{"compound": "intermetallic Fe7Co", "space_group": "No. 229", "method": "r2SCAN", "electrons per atom (filled shells, Fe 3d)": 6.8, "band centre from the Fermi level (filled shells, Fe 3d) [eV]": -2.32, "electrons per atom (filled shells, Co 3d)": 7.8, "band centre from the Fermi level (filled shells, Co 3d) [eV]": -2.47}
{"compound": "wurtzite CdTe", "space_group": "P63mc", "method": "r2SCAN+rVV10 shifted to the HSE06 gap", "refractive index at long wavelengths": 2.65, "electronic permittivity": 7.03, "refractive index at 589 nm": 2.95, "birefringence at long wavelengths": 0.013, "birefringence at 589 nm": 0.039, "onset of direct absorption at 1 per μm [eV]": 1.67, "lab value": "CdTe (F-43m): refractive index = 2.69 (at 5000 nm), electronic permittivity = 7.1"}
{"compound": "barium calcium cobalt oxide Ba2CaCo2O6", "space_group": "No. 166", "method": "r2SCAN+U shifted to the HSE06 gap", "onset of direct absorption at 1 per μm [eV]": 3.63, "computed onset above band gap [eV]": 0.09, "onset of direct absorption at 10 per μm [eV]": 4.04, "direct absorption at 589 nm [per μm]": 0.00, "efficiency of an ideal solar cell 0.5 μm thick by direct absorption [%]": 0.7}
{"compound": "silver tantalum sulfide Ag3TaS4", "space_group": "No. 31", "method": "r2SCAN", "energy above hull [meV/atom]": 5, "cohesive energy [eV/atom]": 4.12, "density [g/cm³]": 5.60, "formation energy with spin-orbit coupling [eV/atom]": -0.567}